DFT results

orthorhombic CsPbBr3 (Pnma), +0.8% uniaxial strain along [001]
functional: GGA-PBEsol
remark: without LO-TO splitting
maximum zone-center phonon frequency (no LO-TO splitting): 145 cm-1

rhombohedral In₂Ga₃P₄Sb (R3m), +0.8% equibiaxial strain in (0001)
functional: PET-MAD-S 1.6 (machine-learned potential)
remark: without LO-TO splitting
maximum zone-center phonon frequency (no LO-TO splitting): 370 cm-1

Ta2W (C2/m)
functional: r²SCAN
remark: without LO-TO splitting
maximum zone-center phonon frequency (no LO-TO splitting): 189 cm-1

tetragonal magnesium yttrium scandium nitride MgY₂ScN (P4/mmm)
functional: GGA-PBEsol
remark: without LO-TO splitting
maximum zone-center phonon frequency (no LO-TO splitting): 419 cm-1

tetragonal beryllium zinc telluride BeZn₃Te₄ (I-42m), +2% biaxial strain parallel to (001), zero out-of-plane strain
functional: GGA-PBEsol
remark: without LO-TO splitting
maximum zone-center phonon frequency (no LO-TO splitting): 415 cm-1

hexagonal Gd₂O₃, -3.6% biaxial strain parallel to (10-10), zero out-of-plane strain
functional: GGA-PBEsol
remark: without LO-TO splitting
maximum zone-center phonon frequency (no LO-TO splitting): 520 cm-1
expt.: unstrained Gd2O3 (Ia-3): highest zone-centre phonon 569 cm⁻¹ (powder, Raman)

BaPdSiGe2 (I4mm), +2% biaxial strain in the (100) plane
functional: r²SCAN
remark: without LO-TO splitting
maximum zone-center phonon frequency (no LO-TO splitting): 260 cm-1

tetragonal Sr₂Cu₂ZnO₂Se₂ (I4/mmm)
functional: GGA-PBEsol
remark: without LO-TO splitting
maximum zone-center phonon frequency (no LO-TO splitting): 503 cm-1

trigonal Ba₂SeH₂ (P-3m1), under an applied pressure of 8 GPa
functional: r2SCAN+D4
remark: without LO-TO splitting
maximum zone-center phonon frequency (no LO-TO splitting): 885 cm-1

rhombohedral ZnIn₂S₄, +1.5% biaxial strain parallel to (0001), zero out-of-plane strain
functional: rVV10
remark: without LO-TO splitting
maximum zone-center phonon frequency (no LO-TO splitting): 333 cm-1

monoclinic Cs₂MoO₂S₂ (C2/c)
functional: GGA-PBEsol
remark: without LO-TO splitting
maximum zone-center phonon frequency (no LO-TO splitting): 870 cm-1

B20 RuGe, [001] axis strained uniaxially by -3%
functional: DFT-LDA
remark: without LO-TO splitting
maximum zone-center phonon frequency (no LO-TO splitting): 311 cm-1

rhombohedral TiNBr (R-3m), [11-20] axis strained uniaxially by -1%
functional: optB88-vdW
remark: without LO-TO splitting
maximum zone-center phonon frequency (no LO-TO splitting): 612 cm-1

orthorhombic Ag₃SeF₂ (Immm)
functional: SevenNet-0 (machine-learned potential)
remark: doubtful: it relaxed to a cell whose proportions differ from the given one's by over 8%; without LO-TO splitting
maximum zone-center phonon frequency (no LO-TO splitting): 231 cm-1

MoCu3 (Fm-3m)
functional: HSE
remark: without LO-TO splitting
maximum zone-center phonon frequency (no LO-TO splitting): 230 cm-1

A15 Cr3Pt (Pm-3n), at 3 GPa
functional: GGA-PBEsol
remark: without LO-TO splitting
maximum zone-center phonon frequency (no LO-TO splitting): 262 cm-1

tetragonal Sr-Mg-Ti-Pt compound SrMgTiPt₂ (I-4m2)
functional: HSE12s
remark: without LO-TO splitting
maximum zone-center phonon frequency (no LO-TO splitting): 316 cm-1

tetragonal Ba-Ca-Cd compound BaCa₄Cd (P4/mmm), -1.5% equibiaxial strain in (001)
functional: PET-OMAD-S (machine-learned potential)
remark: without LO-TO splitting
maximum zone-center phonon frequency (no LO-TO splitting): 158 cm-1

Hg2Zn2Se3Te (Cm), +2.4% biaxial strain in the (001) plane, other dimensions held
functional: GGA-PBEsol
remark: without LO-TO splitting
maximum zone-center phonon frequency (no LO-TO splitting): 193 cm-1

LaIrGaN (P4/nmm)
functional: HSE
remark: without LO-TO splitting
maximum zone-center phonon frequency (no LO-TO splitting): 639 cm-1

rhombohedral Ba₂NI (R-3m)
functional: GGA-PBEsol
remark: without LO-TO splitting
maximum zone-center phonon frequency (no LO-TO splitting): 332 cm-1

orthorhombic zinc cadmium indium sulfide Zn₃Cd₂In₂S₈ (F222)
functional: PET-OMat-S+D3(BJ) (machine-learned potential)
remark: without LO-TO splitting
maximum zone-center phonon frequency (no LO-TO splitting): 329 cm-1

rhombohedral silver hafnium iodide Ag₂HfI₆ (R-3)
functional: r2SCAN+D3(BJ)
remark: without LO-TO splitting
maximum zone-center phonon frequency (no LO-TO splitting): 145 cm-1

tetragonal Zn₂GeTe₄ (I-4)
functional: GGA-PBEsol
remark: without LO-TO splitting
maximum zone-center phonon frequency (no LO-TO splitting): 234 cm-1